{"formula": "F6NO2Os", "sg": "Cmmm", "case": "at 6 GPa", "xc": "r2SCAN+D3(BJ)", "remark": "doubtful: differences from other cells or methods may come from unequal k-meshes, smearings or other settings", "maximum spin magnetic moment on a single atom [μB]": 1.637}
{"formula": "γ-CuI", "sg": "F-43m", "case": "at 1 GPa", "lab value": "CuI (F-43m) at ambient pressure: band gap 3.0 eV (approximate)", "xc": "HSE", "calculated bandgap [eV]": 2.78}
{"formula": "V6WSi", "sg": "Pm-3", "xc": "r²SCAN", "cell volume per atom [Å3/atom]": 13.5}
{"formula": "TiIrRhIn", "sg": "I-4m2", "xc": "SCAN+rVV10", "density of states N(E) averaged over approximately E_F ± 0.2 eV [states/eV per atom]": 0.268, "avg. Fermi velocity v_F [10⁵ m/s]": 6.919}
{"formula": "rock-salt magnesium sulphide", "sg": "Fm-3m", "lab value": "volume 17.61 Å³/atom (diffraction)", "xc": "r2SCAN+rVV10", "cell volume per atom [Å3/atom]": 17.4}
{"formula": "AlCuPt", "sg": "Ama2", "xc": "GGA-PBEsol", "density of states N(E) averaged over approximately E_F ± 0.2 eV [states/eV per atom]": 0.342, "Voigt–Reuss–Hill shear modulus [GPa]": 44.69, "Hill Young's modulus E_H [GPa]": 124.1, "orientationally averaged unscreened plasma frequency [eV]": 6.892, "direction-averaged ρλ [10⁻¹⁶ Ω m²]": 8.828, "Poisson's ratio (Voigt–Reuss–Hill average)": 0.389}
{"formula": "In3P2", "sg": "P-3m1", "xc": "PBEsol+D3", "remark": "doubtful", "density of states N(E) averaged over approximately E_F ± 0.2 eV [states/eV per atom]": 0.346}
{"formula": "Au3Pt", "sg": "P4/mmm", "xc": "GGA-PBEsol", "remark": "without LO-TO splitting", "highest phonon wavenumber at q = 0 (without LO–TO splitting) [cm⁻¹]": 167}
{"formula": "Ca4N6SbTa", "sg": "C2", "xc": "GGA-PBEsol", "enthalpy of formation [eV atom⁻¹]": -0.94}
{"formula": "ordered Mg0.75Cd0.25S0.25Se0.25Te0.5", "sg": "Cm", "xc": "vdW-DF2", "remark": "doubtful", "hole effective mass (harmonic mean over directions) [m_0]": 0.521}
{"formula": "ordered Cd0.5Zn0.5Se", "sg": "R3m", "case": "+2% biaxial strain in the (0001) plane, other dimensions held", "lab value": "unstrained Cd0.5Zn0.5Se (alloy, F-43m): band gap 2.1 eV (experimental value quoted from Adachi's 2009 compilation)", "xc": "DD-RSH-CAM", "calculated E_g^dir [eV]": 1.851}
{"formula": "PInO3", "sg": "Cmc21", "xc": "GGA-PBEsol", "enthalpy of formation [eV atom⁻¹]": -1.79}
{"formula": "CuHg2BS4", "sg": "I-4", "case": "+1.5% uniaxial strain along [100], other dimensions held", "xc": "WC", "remark": "doubtful: the gap is so narrow that the bands may be crossed or inverted", "calculated E_g^dir [eV]": 0.045}
{"formula": "NbNi2", "sg": "Fd-3m", "xc": "HSE12", "cell volume per atom [Å3/atom]": 12.6}
{"formula": "manganese monoxide", "sg": "P63mc", "xc": "r²SCAN", "remark": "not the ground state", "net spin moment [μB per atom]": 2.50}
{"formula": "CuGeP2", "sg": "I-42d", "xc": "LDA", "density of states N(E) averaged over approximately E_F ± 0.2 eV [states/eV per atom]": 0.476}